Formula; Symmetry; Case; Theory; Result; measured
antiperovskite Ca3GeN; -; -; r2SCAN meta-GGA; volume 22.1 Å³ per atom; volume 21.53 Å³/atom (diffraction)
CuHf2Ge2; No. 127; (3 1 0) facet; r2SCAN meta-GGA; work function 4.15 eV; -
HgCs6O2; No. 162; -; rev-vdW-DF2; volume 47.5 Å³ per atom; -
AlAg3; No. 146; -; phonons alone in r2SCAN, at 300 K; mean free path of electrons at 300 K in r2SCAN 18.6 nm; -
V3TiB8; No. 191; -; r2SCAN, at 300 K with vibrations; volume at 300 K with vibrations by r2SCAN 8.03 Å³ per atom; -
InScSe2; No. 166; temperature: 600, bands: hse06, doping: 19; Boltzmann transport at a constant relaxation time (r2SCAN's bands fitted to HSE06's, with spin-orbit coupling); "Seebeck coefficient with 10¹⁹ holes per cm³ at 600 K from the bands alone 212 μV/K; conductivity mass with 10¹⁹ holes per cm³ at 600 K 0.22 mₑ; complexity factor with 10¹⁹ holes per cm³ at 600 K 1.2; peak power factor with holes at 600 K for 10 fs 6.6 μW/(cm K²); peak power factor with holes at 600 K for 10 fs along the best axis 12.5 μW/(cm K²); ratio of the best axis's peak power factor with holes at 600 K to the worst axis's at that doping 3.4"; -
MoMgLa2O6; No. 2; -; r2SCAN+U; bulk modulus 152 GPa; -
Ti4LaS8; No. 166; -; a learned potential, quasi-harmonic to first order, on a structure that the potential relaxed and DFT didn't; thermal expansion along c at 300 K by a learned potential 5.7 10⁻⁶/K; -
MgCd3S4; P-43m; -; r2SCAN+rVV10, Reuss's bound at 300 K; Reuss bulk modulus at 300 K by r2SCAN with dispersion forces 61.2 GPa; -
MnCo8; I4/mmm; -; r2SCAN meta-GGA; volume 11.1 Å³ per atom; -
InCuLa2S5; No. 62; -; HSE06 hybrid DFT; calculated band gap 1.93 eV; -
NbCu2KSe4; No. 40; -; HSE06 hybrid DFT; calculated least direct gap 2.29 eV; -